## LiTaO<sub>3</sub> (Cmcm, orthorhombic), N<sub>O</sub> (next to 2 Li and 1 Ta), 1-in-18 replacement
HSE06@PBE results
remark: doubtful
computed widest gap near the Fermi level: 2.333 eV
lab value: undoped LiTaO3 (R3c): optical gap 4.64 eV (single crystal, optical absorption)

## molybdenite (MoS<sub>2</sub>) (P6<sub>3</sub>/mmc, hexagonal)
HSE06+D3(BJ) results
computed widest gap near the Fermi level: 1.449 eV
computed gap between filled and empty levels: 1.449 eV

## Sn<sub>3</sub>Ge<sub>3</sub>STe<sub>5</sub> (P1, triclinic), neutral S<sub>Sn</sub> (next to 2 S and 4 Te), periodic cell with 24 atoms
HSE06 results
computed widest gap near the Fermi level: 0.324 eV
computed gap between filled and empty levels: 0.000 eV

## wurtzite MgTe (P63mc), Ge substituting for Te, 1 in 18
optB88-vdW+SOC results
computed widest gap near the Fermi level: 1.321 eV
computed gap between filled and empty levels: 0.000 eV
lab value: undoped MgTe (β, wurtzite, P63mc): band gap 3.49 eV (direct)

## InGa2Al3Sb6 (Pm), neutral Ga vacancy (site 1 of 2), 48-atom cell
HSE06 results
computed widest gap near the Fermi level: 1.010 eV
computed gap between filled and empty levels: 0.000 eV

## ZrS<sub>2</sub>I<sub>2</sub> (P-1, triclinic)
HSE03 results
computed widest gap near the Fermi level: 1.847 eV
computed gap between filled and empty levels: 1.847 eV

## Hg2Ge2P3As (C2)
HISS results
computed widest gap near the Fermi level: 1.033 eV
computed gap between filled and empty levels: 1.033 eV

## BeZnSi<sub>2</sub>P<sub>4</sub> (I-4, tetragonal)
HSE06 results
computed widest gap near the Fermi level: 2.009 eV
computed gap between filled and empty levels: 2.009 eV

## hexagonal La<sub>2</sub>O<sub>3</sub>, Br<sub>O</sub> (4-fold site), 1-in-27 replacement
LDA results
computed widest gap near the Fermi level: 3.396 eV
computed gap between filled and empty levels: 0.000 eV
lab value: undoped La2O3 (P-3m1): band gap 6.0 eV

## Sc<sub>6</sub>ReO<sub>12</sub> (R-3, rhombohedral), neutral V<sub>O</sub> (4-fold site), periodic cell with 38 atoms
r2SCAN50 results
computed widest gap near the Fermi level: 5.284 eV
computed gap between filled and empty levels: 5.284 eV
net spin moment of the cell: 4 μB
largest spin moment on one atom: 1.171 μB

## ordered Cs<sub>0.5</sub>Rb<sub>0.5</sub>S (Imm2, orthorhombic), neutral V<sub>Cs</sub>, periodic cell with 32 atoms
r2SCAN results
computed widest gap near the Fermi level: 2.092 eV
computed gap between filled and empty levels: 0.000 eV

## CaPb<sub>4</sub>S<sub>5</sub> (I4/m, tetragonal), neutral V<sub>Pb</sub>, periodic cell with 30 atoms
HSE06 results
computed widest gap near the Fermi level: 1.735 eV
computed gap between filled and empty levels: 0.000 eV

## GaB<sub>4</sub>P<sub>5</sub> (Imm2, orthorhombic), neutral V<sub>B</sub> (site 2 of 2), periodic cell with 30 atoms
r2SCAN results
computed widest gap near the Fermi level: 0.355 eV
computed gap between filled and empty levels: 0.000 eV

## Ga<sub>6</sub>P<sub>5</sub>Sb (Cm, monoclinic), neutral V<sub>P</sub> (site 1 of 3), periodic cell with 36 atoms
LDA results
computed widest gap near the Fermi level: 0.234 eV
computed gap between filled and empty levels: 0.000 eV

## HgZn<sub>5</sub>S<sub>5</sub>Se (P3m1, trigonal)
LDA results
computed widest gap near the Fermi level: 0.787 eV
computed gap between filled and empty levels: 0.787 eV

## Li<sub>4</sub>Sr<sub>3</sub>Si<sub>2</sub>N<sub>6</sub> (C2/m, monoclinic), neutral V<sub>Sr</sub> (16-fold site), periodic cell with 45 atoms
HSE06 results
computed widest gap near the Fermi level: 2.740 eV
computed gap between filled and empty levels: 0.373 eV
net spin moment of the cell: 2 μB
largest spin moment on one atom: 0.264 μB

## Ba<sub>2</sub>Ag<sub>5</sub>BiS<sub>6</sub> (C2/m, monoclinic), As<sub>S</sub> (next to 3 Ag, 2 Ba and 1 Bi), doped with 5.56% arsenic
PBEsol results
computed widest gap near the Fermi level: 0.955 eV
computed gap between filled and empty levels: 0.000 eV

## Sc<sub>6</sub>TeO<sub>12</sub> (R-3, rhombohedral), Y<sub>Sc</sub>, 1-in-12 replacement
TPSSh results
computed widest gap near the Fermi level: 4.866 eV
computed gap between filled and empty levels: 4.866 eV

## GeSi<sub>3</sub>C<sub>3</sub>Sn (C2, monoclinic), P<sub>C</sub> (site 4 of 4), 1-in-12 replacement
HSE06 results
computed widest gap near the Fermi level: 0.822 eV
computed gap between filled and empty levels: 0.000 eV

## Ba<sub>4</sub>PtO<sub>6</sub> (R-3c, rhombohedral), neutral Ba<sub>i</sub>, periodic cell with 44 atoms
DD-r2SCANH results
computed widest gap near the Fermi level: 3.301 eV
computed gap between filled and empty levels: 3.301 eV
net spin moment of the cell: 2 μB
largest spin moment on one atom: 0.511 μB

## B3Si (C2/m), Hg substituting for B (site 4 of 4), 1 in 48
r2SCAN+D4 results
remark: doubtful: the cells may be in different spin or electronic states, so their differences needn't come from the stated change
computed widest gap near the Fermi level: 0.465 eV
computed gap between filled and empty levels: 0.000 eV
lab value: undoped B3Si (Imma): band gap 2.0 eV (diffuse reflectance)

## InGa<sub>3</sub>Al<sub>3</sub>Sb<sub>7</sub> (P1, triclinic), neutral V<sub>Al</sub> (site 3 of 3), periodic cell with 28 atoms
HSE06 results
computed widest gap near the Fermi level: 0.354 eV
computed gap between filled and empty levels: 0.000 eV

## InGaS<sub>3</sub> (P6<sub>1</sub>, hexagonal), Ir<sub>In</sub>, 1-in-6 replacement
DD-RSH-CAM results
computed widest gap near the Fermi level: 1.594 eV
computed gap between filled and empty levels: 1.594 eV
lab value: undoped InGaS3 (P61): band gap 2.73 eV (imaging spectroscopic ellipsometry)

## In4GaP2As3 (P1), neutral Ga-on-P antisite (next to 2 Ga and 2 In), 30-atom cell
r2SCAN+D4 results
computed widest gap near the Fermi level: 0.307 eV
computed gap between filled and empty levels: 0.000 eV

## trirutile NiTa<sub>2</sub>O<sub>6</sub>
HSE06 results
computed widest gap near the Fermi level: 4.447 eV
computed gap between filled and empty levels: 4.447 eV
largest spin moment on one atom: 1.760 μB
lab value: ordered moment 1.6 μB (for Ni, 1.5 K, neutron powder diffraction)

## Na3LiCa2N2I2 (Fmmm), Sb substituting for Ca, 1 in 6
HSE06@PBE results
computed widest gap near the Fermi level: 1.125 eV
computed gap between filled and empty levels: 1.125 eV
net spin moment of the cell: 0.997 μB
largest spin moment on one atom: 0.156 μB

## Al<sub>2</sub>BAs<sub>3</sub> (I-4m2, tetragonal)
DD-RSH-CAM results
computed widest gap near the Fermi level: 1.492 eV
computed gap between filled and empty levels: 1.492 eV

## InAl<sub>2</sub>P<sub>3</sub> (P3m1, trigonal)
DSH results
computed widest gap near the Fermi level: 2.128 eV
computed gap between filled and empty levels: 2.128 eV

## portlandite CaH<sub>2</sub>O<sub>2</sub>, neutral V<sub>Ca</sub>, periodic cell with 45 atoms
optB88-vdW results
computed widest gap near the Fermi level: 4.458 eV
computed gap between filled and empty levels: 0.000 eV

## Ga7AsSb6 (Imm2), Ge substituting for Ga (site 3 of 4), 1 in 14
HSE06 results
computed widest gap near the Fermi level: 0.314 eV
computed gap between filled and empty levels: 0.000 eV

## B<sub>4</sub>P<sub>2</sub>AsSb (P-4m2, tetragonal), S<sub>As</sub>, 1-in-8 replacement
r2SCAN results
computed widest gap near the Fermi level: 0.745 eV
computed gap between filled and empty levels: 0.000 eV

## Lu4Zr3O12 (P1)
optB88-vdW results
computed widest gap near the Fermi level: 4.293 eV
computed gap between filled and empty levels: 4.293 eV